Calculated properties

According to DFT (r2SCAN), an isolated La impurity in Zr$_{8}$N$_{5}$ (space group P$\bar{4}$m2, #115) has a solution energy of La of 1.45 eV, a La solution enthalpy at saturation of 1.45 eV and a change in crystal volume on incorporating a single lanthanum impurity of 10.3 Å^3.
According to r2SCAN+rVV10, SrAc5Te8 (space group I-4) has a magnetization M of 0.00 Bohr magnetons per atom.
According to DFT (r2SCAN), a (011)-oriented surface of Sc$_{3}$Cu$_{4}$Si$_{4}$ (space group Immm, #71) has a workfunction of 4.13 eV.
At the r2SCAN+rVV10 level, a (10$\bar{1}$)-oriented surface of C$_{4}$P$_{2}$F$_{12}$ (space group P2$_{1}$/c, #14) shows a surface formation energy of 0.11 J/m^2.
At the DFT (r2SCAN) level, Zr5Ga3 (space group P63/mcm) shows a magnetization M of 0.15 Bohr magnetons per atom.
At the r2SCAN+rVV10 level, a (100)-oriented surface of foordite SnNb$_{2}$O$_{6}$ (atoms: as cut, against: water) shows an E$_{vac}$ − E$_{VBM}$ (semilocal DFT) of 3.05 eV and a semi-local DFT electron affinity (EA) of 1.17 eV.
According to DFT (r2SCAN), a (110)-oriented surface of UWC$_{2}$ (space group Pnma, #62) has a workfunction of 3.57 eV.
At the DFT (r2SCAN) level, a (010)-oriented surface of Co$_{8}$RuGe$_{8}$Te$_{7}$ (space group P1, #1) (remark: may be polar) shows a surface formation energy of 0.75 J/m^2.
At the r2SCAN+U level, Sr$_{8}$Cu$_{7}$CdF$_{32}$ (space group Immm, #71) shows an atomic volume of 14.3 Å3/atom.
At the DFT (r2SCAN) level, an isolated Sn impurity in NbFeSi$_{2}$ (space group Pbam, #55) shows a solution energy of Sn of 1.34 eV, a Sn solution enthalpy at saturation of 1.34 eV and a change in crystal volume on incorporating a single tin impurity of 9.7 Å^3.
At the the study of a defect in HSE06 (in r2SCAN+rVV10's lattice) level, Mn$_\text{In}$ in SrIn$_{2}$Te$_{2}$Se$_{2}$ (space group Cccm, #66) shows an E$_{A}$ − E$_{VBM}$ of the defect (HSE06) of 0.43 eV and a HSE06 trap depth of the deepest defect level, relative to the nearest band edge of 0.43 eV.
At the RPBE level, the (20-1) surface of Fe3Sn4 (space group C2/m) shows an energy of oxygen adsorption with the revised Perdew–Burke–Ernzerhof (RPBE) functional of 0.32 eV, an energy of carbon adsorption with the revised Perdew–Burke–Ernzerhof (RPBE) functional of 2.65 eV and a ΔE_C* − ΔE_O* (RPBE) of 2.34 eV.
According to DFT (r2SCAN), a (10$\bar{1}$)-oriented surface of Sc$_{6}$N$_{5}$ (space group C2/m, #12) has a surface formation energy of 1.37 J/m^2.
At the DFT (r2SCAN) level, ScCuGa$_{5}$ (space group P4/mmm, #123) shows a formation energy of -0.30 eV atom⁻¹.
At the hybrid DFT (HSE06) level, CdGaBO4 (space group I-4) shows an atomic volume of 11.8 Å3/atom.
At the r2SCAN+rVV10 level, Na$_{2}$In$_{2}$SiS$_{6}$ (space group Cc, #9) shows a shear modulus G of 10 GPa and a Young's modulus E of 27 GPa.
At the DFT (r2SCAN) level, Y$_{2}$AuGe (space group Amm2, #38) shows a shear modulus G of 49 GPa and a Young's modulus E of 125 GPa.
At the DFT (r2SCAN) level, a (101)-oriented surface of SrZnIn$_{3}$ (space group I4mm, #107) (remark: on the Sr side of (101), N next to Sr, H to In and Sr) shows a kinetic barrier to dissociative adsorption of NH$_{3}$ gas with the r2SCAN meta-GGA of 0.33 eV, a r2SCAN NH$_{3}$* dissociation barrier of 1.08 eV, a r2SCAN saddle-point energy for NH$_{3}$ dissociation of 0.331 eV and an energy of dissociatively adsorbed NH$_{3}$ with adjacent fragments, using the r²SCAN functional of -0.58 eV.
According to r2SCAN, for its lowest face, MgTi$_{5}$N$_{6}$ (space group C2/m, #12) has a surface energy γ of 1.44 J/m^2 and a Φ of 2.65 eV.
At the DFT (r2SCAN) level, TlHfF$_{5}$ (space group P2$_{1}$/c, #14) shows a mass per unit volume of 7.65 g/cc, an energy relative to competing phases of -19 meV/atom and an atomisation energy per atom of 5.35 eV atom⁻¹.
According to hybrid DFT (HSE06), InTaO$_{3}$ (space group C2/m, #12) has an atomic volume of 17.5 Å3/atom.
At the DFT (r2SCAN) level, V$_{2}$FeGe (space group Ama2, #40) shows a shear modulus G of 101 GPa and a Young's modulus E of 254 GPa.
At the r2SCAN+rVV10 level, 1T-ZrTe2 (space group P-3m1) shows an exfoliation energy of 21.3 meV/Å^2.
At the G0W0 with spin-orbit coupling level, CdZnSe2 (space group P-4m2) shows a theoretical band-gap energy of 2.00 eV. Experimentally, CdZnSe2 (alloy, F-43m) has a band gap of 2.1 eV (experimental value quoted from Adachi's 2009 compilation).